First-principles data

Compound; Space group; experimental value; Method; Remark; Result
BaZnOS; Cmcm; a = 3.962, b = 12.854, c = 6.117 Å (240 K, diffraction, on the paper's own axes); SCAN; -; "unit-cell parameter a 3.940 Å; b-axis lattice constant 12.897 Å; lattice constant c 6.115 Å"
AgPd(IO₃)₃; No. 2; -; PBEsol; it relaxed far from the starting structure; "unit-cell parameter a 7.109 Å; b-axis lattice constant 8.814 Å; lattice constant c 7.746 Å; interaxial angle β 85.52 deg; γ 91.64 deg"